Simulation summary

GGA-PBEsol gives a tetragonal In2AuPd(110) slab (P4/mmm) (d_slab = 9.4 Å) a near-Fermi-level density of states (DOS, window half-width ≈ 0.2 eV) of 0.378 states/eV per atom.
LDA predicts that Na2TaNbO6 (R3) has an energy of mixing ΔE_mix (reference states: NaTaO3 and NaNbO3, both in space group R3c) of 1.463 meV per atom.
HSE06 gives an orthorhombic HgCd2Mg2Te5(100) slab (Imm2) (d_slab = 4.6 Å) an ionization potential (IP) of 6.03 eV.
B3LYP predicts that a Sb dopant on a Se site (SbSe) (site 1 of 3) in wurtz-stannite Cu2MgSiSe4 (substitution level 1/16) has a computed occupied-unoccupied gap of 0.940 eV, a net spin magnetization integrated over the cell of 1 Bohr magnetons and a maximum site-projected spin moment of 0.222 Bohr magnetons.
HSE06 predicts that a neutral H vacancy (VH) (next to 6 Rb) in cubic ordered Rb0.75K0.25H (Pm-3m) (simulation box of 32 atoms) has a computed largest energy gap near the Fermi level of 2.756 eV, a computed occupied-unoccupied gap of 0.812 eV, a net spin magnetization integrated over the cell of 1 Bohr magnetons and a maximum site-projected spin moment of 0.019 Bohr magnetons.
r²SCAN gives a neutral B interstitial in B3Si (Imma) (32-atom cell) a computed largest energy gap near the Fermi level of 0.854 eV and a computed occupied-unoccupied gap of 0.000 eV. In the lab, undoped B3Si (Imma) shows a band gap of 2.0 eV (diffuse reflectance).
LDA predicts that a S dopant on an O site (SO) (site 1 of 4) in orthorhombic CsB2TaO6 (Pmn21) (substitution level 1/24) (remark: doubtful: it includes the strain energy of another functional's geometry) has a substitutional energy of 4.09 eV.
MACE-MPA-0 (machine-learned potential) predicts that a trigonal In6Cu3Co(11-20) slab (P3m1) (d_slab = 6.7 Å) has a surface energy per unit area of 0.61 J/m2.